First-principles data

MgYAuPb (F-43m, no. 216)
functional: SevenNet-0 (machine-learned potential)
volume: 23.7 Å³ per atom

Ru2Ge3 (P-4c2, no. 116), +0.75% biaxial strain in the (001) plane
functional: LDA
volume: 14.9 Å³ per atom
experimental value: unstrained Ru2Ge3 (P-4c2): volume 14.76 Å³/atom (diffraction)

TaCuAl (Cmmm)
functional: MACE-MPA-0 (machine-learned potential)
volume: 15.0 Å³ per atom

Pd2PtNiSi4 (Pm, no. 6)
functional: PBEsol
volume: 14.0 Å³ per atom

PtNi3GeSi3 (Pm, no. 6), +2% uniaxial strain along [100]
functional: r2SCAN
volume: 13.2 Å³ per atom

rutile (TiO2)
functional: SevenNet-0 (machine-learned potential)
volume: 10.7 Å³ per atom
experimental value: volume 10.40 Å³/atom (diffraction)

Li3BiNi2O6 (C2/m, no. 12)
functional: PBE+U
volume: 10.1 Å³ per atom

CdSnS2 (P4mm, no. 99)
functional: r2SCAN+rVV10
volume: 24.5 Å³ per atom

TiOBr2 (P4/mmm, no. 123)
functional: PBE
volume: 25.0 Å³ per atom

TaMoCo2 (Cmmm)
functional: AM05
volume: 13.0 Å³ per atom

FePt2Ni5 (P4/mmm, no. 123)
functional: PET-OMat-S (machine-learned potential)
volume: 12.2 Å³ per atom

ordered GeS0.5Se0.5 (Pmn21, no. 31), +1.6% biaxial strain in the (010) plane
functional: rev-vdW-DF2
volume: 22.9 Å³ per atom

CoPtNi2Si4 (Pm)
functional: SevenNet-0 (machine-learned potential)
volume: 12.8 Å³ per atom

Mg2ZnO3 (C2/m)
functional: PET-OMAD-S (machine-learned potential)
volume: 9.5 Å³ per atom

CO2 (Ima2, no. 46), -1% biaxial strain in the (010) plane
functional: PBEsol
volume: 9.2 Å³ per atom
experimental value: unstrained CO2 (Pa-3): volume 14.82 Å³/atom (150 K, diffraction)

HfZr3O8 (Amm2), +1.5% biaxial strain in the (010) plane
functional: PBEsol
volume: 11.2 Å³ per atom

ordered AlP0.75Sb0.25 (Amm2, no. 38)
functional: MACE-MPA-0 (machine-learned potential)
volume: 22.6 Å³ per atom

LaPd2Ge2 (I4/mmm, no. 139), -3% uniaxial strain along [001]
functional: SevenNet-l3i5 (machine-learned potential)
volume: 19.8 Å³ per atom

InNaO (P4/mmm, no. 123)
functional: PBEsol
volume: 16.6 Å³ per atom

Sc2GaBi3 (P-6m2, no. 187)
functional: PBE
volume: 28.9 Å³ per atom

MgZn2N2 (P-3m1, no. 164)
functional: r2SCAN
volume: 10.9 Å³ per atom

HfFeGe (P-62m), -2% biaxial strain in the (10-10) plane
functional: PBEsol
volume: 14.4 Å³ per atom

PbSi3C4 (P3m1)
functional: PBEsol
volume: 12.1 Å³ per atom

ordered Hf0.5Zr0.25Ti0.25O2 (P-42m, no. 111)
functional: PBE
volume: 10.9 Å³ per atom

ordered In0.5Ga0.5Se0.75Te0.25 (P3m1, no. 156), -0.8% biaxial strain in the (0001) plane
functional: r2SCAN+D3(BJ)
volume: 28.2 Å³ per atom

Ba4ZnCdSn2 (R-3m)
functional: r2SCAN
volume: 37.4 Å³ per atom

PdPt3Ni4Si8 (Pm)
functional: PET-OMat-S (machine-learned potential)
volume: 13.8 Å³ per atom

L12 TaIr3 (Pm-3m)
functional: vdW-DF-C09
volume: 14.7 Å³ per atom
experimental value: volume 14.70 Å³/atom (diffraction)

ordered TiNb0.5Ta0.5Si2 (Pmmm, no. 47), -0.8% biaxial strain in the (010) plane
functional: PET-OMAD-S (machine-learned potential)
volume: 14.8 Å³ per atom

D019 V3Sn (P63/mmc)
functional: PBE
volume: 15.9 Å³ per atom
experimental value: volume 15.99 Å³/atom (diffraction)

wurtzite GaN (P63mc), +2% biaxial strain in the (0001) plane
functional: PET-OMat-S (machine-learned potential)
volume: 12.1 Å³ per atom
experimental value: unstrained GaN (P63mc): volume 11.52 Å³/atom (diffraction)

ZrSi (P63/mmc, no. 194)
functional: PBEsol
volume: 20.1 Å³ per atom
experimental value: ZrSi (Cmcm): volume 17.49 Å³/atom (diffraction)